Computed values

reidite (ZrSiO4) (I41/a), at 5 GPa
functional: DD-RSH-CAM
theoretical E_gap: 7.62 eV
experiment: ZrSiO4 (amorphous) at ambient pressure: band gap 6.0 eV

tetragonal Cu2AuPSe4 (No. 121)
functional: r2SCAN+SOC
E_form: -0.12 eV per atom

tetragonal AgCsC2 (No. 131)
functional: GGA-PBEsol
remark: without LO-TO splitting
highest-frequency Γ mode without LO–TO splitting: 1983 1/cm
experiment: highest zone-centre phonon 1965 cm⁻¹ (powder, Raman)

Zn2SiGeSe6 (R3), -0.75% uniaxial strain along [0001]
functional: r2SCAN+D3(BJ)
average transverse strain: 0.048 %

hexagonal-diamond germanium, -1.5% [1-100] uniaxial strain
functional: DFT-LDA
theoretical E_gap: 0.00 eV

Co3RhFe2Ga2 (Fmmm)
functional: r2SCAN+rVV10
atomic volume: 12.0 Å³/atom

cubic WGe (No. 198)
functional: HSE
theoretical E_gap: 0.00 eV

monoclinic Ga2Cu2SeTe3 (No. 5), -2.4% (001) biaxial strain
functional: HSE
theoretical E_gap: 1.36 eV

tetragonal Zr2Si2SeS (No. 99)
functional: r²SCAN
density: 5.340 g/cc
average nearest-neighbor distance: 2.641 angstrom
mean separation ⟨d⟩ between sulfur and its 5 closest neighbors: 2.809 angstrom
mean separation ⟨d⟩ between selenium and its 5 closest neighbors: 2.830 angstrom

tetragonal TiTaGe (No. 139)
functional: GGA-PBEsol
near-Fermi-level density of states (DOS, window half-width ≈ 0.2 eV): 0.577 states/eV per atom
modulus of rigidity (Hill average): 76.87 GPa
Hill Young's modulus EH: 201.7 GPa
elastic modulus C11: 238.2 GPa
elastic modulus C12: 161.6 GPa
elastic modulus C13: 122.0 GPa

rhombohedral NiMo3Ta2 (No. 166)
functional: HSE
near-Fermi-level density of states (DOS, window half-width ≈ 0.2 eV): 1.002 states/eV per atom

tetragonal tantalum tetratelluride (TaTe4) (No. 124), -0.8% [001] uniaxial strain
functional: HISS+SOC
theoretical E_gap: 0.00 eV
experiment: unstrained TaTe4 (P4/mcc): band gap 0 eV (metallic, no gap)